Within r2SCAN, SiC2N4 (#224) (remark: without LO-TO splitting) is found to have a maximum zone-center phonon frequency (no LO-TO splitting) of 2459 cm⁻¹.
RbTlSb2S4 (#5) was studied in r2SCAN (remark: without LO-TO splitting), where its maximum zone-center phonon frequency (no LO-TO splitting) equals 335 cm⁻¹.
Fr2AgAsCl6 (#225) was studied in PBEsol, where its incompressibility equals 33 GPa.
β-InSe (-0.5% uniaxial strain along [11-20]) was studied in HSE06+D3, where its calculated band gap equals 1.31 eV. Measurements on unstrained InSe (P63/mmc) find a band gap of 1.34 eV (single crystal, 17 K, optical absorption edge).
Within PBEsol, BaRu2GeP (#107) is found to have an elastic stiffness constant C33 of 72.00 GPa, an elastic stiffness constant C44 of 54.66 GPa, a Drude ħω_p (rms average over x, y and z) of 3.532 eV, an ab-plane unscreened plasma frequency of 3.121 eV, a Drude plasma frequency for light polarized along c of 4.237 eV and an orientationally averaged ρλ figure of merit of 19.51 10⁻¹⁶ Ω m².
Within r2SCAN, Rb2PdF5 (#123) (at 2.5 GPa) is found to have a volume per atom of 17.6 A^3/atom.
Within PET-OMat-S (machine-learned potential), CsRbTl2Hg2S4 (#3) (-0.5% biaxial strain in the (001) plane) is found to have a total energy per atom referenced to zero strain of 0.077 meV atom⁻¹ and a direction-averaged in-plane stress σip (positive for tension) of -0.063 GPa.
Within r2SCAN, BaSr3Mg2AsP3 (#8) is found to have a static relative permittivity of 14.5.